Simulation summary

C2H6Cl5SeTa (space group Cmc21), -2% biaxial strain in the (001) plane by PET-OMat-S+D3(BJ) (machine-learned potential) → volume 17.0 Å3/atom
ScAuIn<sub>5</sub> (space group P4/mmm), [001] axis strained uniaxially by -2% by r2SCAN → volume 23.3 Å3/atom
CaRhSe3 (space group Cmcm, no. 63), (001) biaxial strain, ε = -1% by PBEsol → volume 19.9 Å3/atom
TiIr<sub>2</sub>Al<sub>5</sub> (space group I4/mmm) by BEEF-vdW → volume 15.2 Å3/atom
HfZr<sub>6</sub>N<sub>7</sub> (space group R-3m) by PET-OMat-S (machine-learned potential) → volume 12.1 Å3/atom
1T-HfTe2 (space group P-3m1) by r²SCAN+D3(BJ) → volume 30.7 Å3/atom
Zr<sub>2</sub>Nb<sub>2</sub>B<sub>3</sub> (space group C2/m) by HSE06 → volume 15.0 Å3/atom
MgSnSb<sub>2</sub>O<sub>8</sub> (space group C2/m) by r²SCAN-L → volume 13.5 Å3/atom
BaAgSi6 (space group P4/mmm) by SOGGA11 → volume 20.4 Å3/atom
Sc3RhCo2 (space group I4/mmm), I4/mmm order with 56% unlike pairs by PET-OMat-S (machine-learned potential) → volume 15.8 Å3/atom
C<sub>10</sub>H<sub>7</sub>Br<sub>2</sub>NO<sub>3</sub>S (space group P-1) by HSE06+D3 → volume 12.9 Å3/atom; vs expt.: volume = 13.14 Å³/atom (293 K, diffraction)
Al<sub>4</sub>As<sub>3</sub>Sb (space group P-4m2) by GFN1-xTB (tight binding) → volume 22.6 Å3/atom
Pt<sub>3</sub>CuSn<sub>6</sub> (space group R-3m) by PET-OMat-S (machine-learned potential) → volume 22.1 Å3/atom
ZrPt<sub>6</sub>Ag (space group P4/mmm), -2.4% (001) biaxial strain by PBEsol → volume 15.3 Å3/atom
NbCo<sub>3</sub>NiAg (space group R3m), 6 GPa by r2SCAN → volume 12.4 Å3/atom
C<sub>8</sub>H<sub>6</sub>N<sub>2</sub>O<sub>2</sub>Te<sub>4</sub> (space group P-1), +2% (010) biaxial strain by HSE06+D3(BJ) → volume 14.3 Å3/atom